At the r2SCAN level, TbB<sub>3</sub>O<sub>6</sub> in #29 shows an average volume per atom of 8.4 Å³ per atom. Experimentally, TbB3O6 (C2/c) has a volume of 9.72 Å³/atom (293 K, diffraction).